Calculated properties

RPBE run on B1 LaP, biaxial ε∥ = -2.4%, (001) plane finished: cell volume per atom = 27.4 Å^3/atom; vs experiment: unstrained LaP (Fm-3m): volume 27.18 Å³/atom (diffraction)
PET-OMat-S (machine-learned potential) run on HgBe3S2Te2 in P3m1 finished: bulk modulus = 59 GPa
GGA-PBEsol run on Pb5S4Te in I-4m2 finished: cell volume per atom = 36.9 Å^3/atom
r²SCAN run on Mn2Al4O9 in Pbam finished: highest spin magnetic moment among all atomic sites = 3.750 Bohr magnetons